DFT (PBEsol) gives AlN (biaxially strained by +0.5% in the (0001) plane) a lattice parameter a of 3.129 angstrom, a lattice parameter c of 4.968 angstrom, a theoretical density of 3.231 g cm⁻³, an average nearest-neighbor distance ⟨dNN⟩ of 1.897 angstrom, a smallest first-neighbour distance of aluminum of 1.897 angstrom and a longest Al bond length in the first coordination shell of 1.905 angstrom. Experimentally, unstrained AlN (hexagonal, P63mc) has a density of 3.26 g/cm³ (theoretical). Experimentally, unstrained AlN (wurtzite, P63mc) has a = 3.112 Å (300 K).
PET-OMat-S+D3(BJ) (machine-learned potential) gives Bi2S3 [R-3m, rhombohedral] (using the Bi2Se3 cell parameters) a Hill-averaged shear modulus GH of 9.75 GPa, a modulus of elasticity (Hill average) of 22.70 GPa, an elastic stiffness constant C11 of 61.67 GPa, an elastic stiffness constant C12 of 13.47 GPa, an elastic stiffness constant C13 of 3.93 GPa and an elastic stiffness constant C33 of 3.63 GPa. When unstrained Bi2S3 (Pnma) is measured, the Young's modulus is 41.5 GPa.
PBE+D3(BJ)+U predicts that ordered Hg0.5Zn0.5S [R3m, rhombohedral] has a calculated minimum direct energy gap of 0.529 eV.
WC predicts that CoAl3 [Imm2, orthorhombic] has an electronic DOS in a window of about ±0.2 eV centered on the Fermi energy of 0.345 states/eV per atom and a mean Fermi velocity ⟨vF⟩ of 4.511 10⁵ m/s.
DFT (PBEsol) predicts that GaAlNP [P3m1] (-1.2% uniaxial strain along [11-20]) has a mean atomic volume of 15.4 A^3/atom.
MACE-MPA-0 (machine-learned potential) gives a two-dimensional (2D) nanosheet of CaI2 an enthalpy of formation of -1.81 eV/atom.
Stillinger-Weber (force field) predicts that ZnTe [F-43m] (-1.2% biaxial strain in the (001) plane) has a mean atomic volume of 28.1 A^3/atom. As measured, unstrained ZnTe (F-43m) has a volume of 28.22 Å³/atom (diffraction).
PBE+U predicts that Mn2Ti3Na4O12 [P-3, trigonal] has a largest atomic spin magnetic moment of 2.960 Bohr magnetons.
DFT (PBEsol) gives NiBi [Fm-3m] (on the lattice of CuBi) an electronic DOS in a window of about ±0.2 eV centered on the Fermi energy of 0.708 states/eV per atom, a mean Fermi velocity ⟨vF⟩ of 7.724 10⁵ m/s and a largest atomic spin magnetic moment of 0.000 Bohr magnetons.
DFT (PBEsol) predicts that ordered GaP0.875As0.125 [Cm, monoclinic] (remark: doubtful) has an effective mass of electrons of 0.24 m0.
PET-OMat-S (machine-learned potential) predicts that HgMg3SeTe3 [R3m, rhombohedral] has an enthalpy of formation of -0.75 eV/atom.
DFT (PBEsol) predicts that a sheet of ZrTe5 (+2.4% biaxial strain in its plane) (remark: doubtful) has a work function φ of 4.55 eV.